Simulation summary

Q: What does PBE+D3(BJ) give for ordered ReS1.25Se0.75 in P3m1 (at the lattice parameters of W4S5Se3)?
A: The mean distance to the nearest neighbour is 2.441 Å and the mean distance from the Re site to its 6 nearest neighbours is 2.452 Å.

Task: estimate the SevenNet-0 (machine-learned potential) result for NiPt2VSi2 in Pmc2_1 (remark: without LO-TO splitting).
Answer: highest zone-center phonon 373 cm-1

Experimentally, CsCl (Pm-3m) has a band gap of 8.3 eV.
Task: estimate the GW (G0W0 from PBE) result for α-CsCl in Pm-3m.
Answer: calculated band gap 7.6 eV

Q: What does LAK give for Sn2Ag3Au3 in P-6m2 (remark: doubtful)?
A: The density of states within about 0.2 eV of the Fermi level is 0.221 states/eV per atom.

Q: What does r2SCAN give for W3MoO12 in I4mm (at 6 GPa)?
A: The change in volume is -3.413 %.

Q: What does PBEsol give for Ru4Cu3BaO12 in Im-3?
A: The magnetic moment is 0.0 μB/atom.

Q: What does PET-MAD-S 1.6 (machine-learned potential) give for GaY4Sb in R-3m?
A: The formation energy is -0.6 eV/atom.

Task: estimate the PBE result for ordered Cd0.5Zn0.5O in R3m (-0.5% (11-20) biaxial strain).
Answer: lowest optical phonon at the zone centre (negative if imaginary) 61.83 cm⁻¹

Experiment gives MgCO3 (R-3c) a bulk modulus of 114 GPa (Voigt-Reuss-Hill average of ultrasonic constants).
Task: estimate the MACE-MPA-0 (machine-learned potential) result for magnesite (MgCO3) in R-3c.
Answer: bulk modulus 107 GPa

Q: What does MACE-MPA-0 (machine-learned potential) give for ZrCo2Sn in Fm-3m (on the lattice of TiCo2Sn)?
A: The longitudinal speed of sound in a polycrystal is 6.212 km/s, the transverse speed of sound in a polycrystal is 3.015 km/s and the elastic Debye temperature is 419.7 K.

In the lab, unstrained FeBiO3 (R3c) shows a density of 8.31 g/cm³ (polycrystal, pycnometer).
Q: What does rev-vdW-DF2 give for FeBiO3 in P4mm (-1.5% (001) biaxial strain)?
A: The lattice constant a is 3.659 Å, the lattice constant c is 4.837 Å, the density is 8.022 g/cm³, the mean distance to the nearest neighbour is 1.991 Å, the shortest distance from O to its first shell of neighbours is 1.862 Å and the longest distance from O to its first shell of neighbours is 1.954 Å.

Task: estimate the PBEsol result for AlFeMnAs in P2_1 (uniaxial strain ε = -1% along [100]).
Answer: lattice constant a 4.578 Å, lattice constant b 4.655 Å, lattice constant c 4.690 Å, density 7.077 g/cm³, mean distance to the nearest neighbour 2.346 Å and shortest distance from Mn to its first shell of neighbours 2.363 Å

In experiments on InGaO3 (P63/mmc), the volume is 11.42 Å³/atom (diffraction).
Task: estimate the MACE-MPA-0 (machine-learned potential) result for monoclinic InGaO3 in C2/m.
Answer: volume 12 Å³/atom

Q: What does optB88-vdW give for scheelite-type NaO4I in I4_1/a (-3% (001) biaxial strain) (remark: doubtful)?
A: The hole mass (harmonic mean over directions) is 4.712 m_e.

In experiments on MoS2 (phase not stated), the Young's modulus is 270 GPa (ultrathin 2D layer).
Q: What does PBE+D3(BJ) give for rhombohedral MoS2?
A: The shear modulus (Hill average) is 46.23 GPa, the Young's modulus (Hill average) is 111.4 GPa, the elastic constant C11 is 234.0 GPa, the elastic constant C12 is 57.23 GPa and the elastic constant C13 is 15.50 GPa.

Q: What does PBEsol give for In2AuSb2 in P-1?
A: The density of states within about 0.2 eV of the Fermi level is 0.394 states/eV per atom.

Experiment gives ZnS (P63mc) a band gap of 3.83 eV (8H).
Q: What does HSE06@PBE give for 8H-ZnS in P6_3mc?
A: The calculated band gap is 3.3 eV.

Q: What does PBEsol give for RuAs in Pnma (-1% uniaxial strain along [001])?
A: The density of states within about 0.2 eV of the Fermi level is 0.677 states/eV per atom, the energy relative to the unstrained cell is 0.595 meV/atom and the uniaxial stress, positive in tension is -1.324 GPa.

Q: What does PBEsol give for WRuO5 in Amm2?
A: The lattice constant a is 3.727 Å, the lattice constant b is 3.904 Å, the lattice constant c is 12.28 Å, the density is 6.783 g/cm³, the mean distance to the nearest neighbour is 1.877 Å and the shortest distance from O to its first shell of neighbours is 1.788 Å.

Task: estimate the PBE result for Nb2TaZrN4 in R-3m.
Answer: density of states within about 0.2 eV of the Fermi level 0.393 states/eV per atom

Q: What does rSCAN give for HfCeO4 in C2/c (remark: doubtful: it includes the strain energy of another functional's geometry)?
A: The formation energy is -3.8 eV/atom.

Task: estimate the LDA result for ordered GaSe0.5S0.5 in R3m.
Answer: calculated smallest direct gap 1.097 eV

Task: estimate the LDA result for ordered W0.5Mo0.5STe in P-6m2 (remark: doubtful: it includes the strain energy of another functional's geometry).
Answer: formation energy -0.6 eV/atom

Task: estimate the r2SCAN result for AlV2C MAX phase in P6_3/mmc (uniaxial strain ε = +3% along [0001]).
Answer: volume 12 Å³/atom